Computed values

Q: What does GFN1-xTB (tight binding) give for In2SbGa6Al3P12 in C2?
A: The volume per atom is 23 Å^3/atom.

Task: estimate the Stillinger-Weber (force field) result for monoclinic Cd4SSeTe2 in Cm, monoclinic.
Answer: volume per atom 30 Å^3/atom

Task: estimate the r²SCAN result for Pb<sub>3</sub>SnSi<sub>4</sub>C<sub>5</sub>Ge<sub>3</sub> in Pm, no. 6.
Answer: volume per atom 18 Å^3/atom

Q: What does Stillinger-Weber (force field) give for 6H-zinc sulfide?
A: The volume per atom is 20 Å^3/atom.
As measured, ZnS (8-layer polytype, P63mc) has a volume of 19.71 Å³/atom (diffraction).

Q: What does DFT-LDA give for Cu<sub>3</sub>InSc<sub>2</sub>O<sub>6</sub> in C2/m, no. 12?
A: The volume per atom is 13 Å^3/atom.

Task: estimate the SevenNet-l3i5 (machine-learned potential) result for HgSr in R-3m, no. 166.
Answer: volume per atom 33 Å^3/atom
Experimentally, HgSr (Pm-3m) has a volume of 30.93 Å³/atom (diffraction).

Q: What does MACE-MPA-0 (machine-learned potential) give for Ba<sub>2</sub>PCl in R-3m, no. 166?
A: The volume per atom is 36 Å^3/atom.
As measured, it has a volume of 35.15 Å³/atom (diffraction).

Task: estimate the DFT-LDA result for diamond cubic tin.
Answer: volume per atom 33 Å^3/atom
Experimentally, it has a volume of 34.19 Å³/atom (diffraction).

Task: estimate the GGA-PBE result for SnGaCo<sub>2</sub> in P4/mmm, no. 123.
Answer: volume per atom 14 Å^3/atom

Q: What does GGA-PBEsol give for Ta2WN3 in R32?
A: The volume per atom is 10 Å^3/atom.

Task: estimate the GGA-PBEsol result for Th3Si2 in P4/mbm.
Answer: volume per atom 25 Å^3/atom
Experimentally, it has a volume of 25.50 Å³/atom (diffraction).

Q: What does GGA-PBEsol give for Hg<sub>3</sub>Cd<sub>3</sub>SeS<sub>2</sub>Te<sub>3</sub> in Cm, no. 8?
A: The volume per atom is 30 Å^3/atom.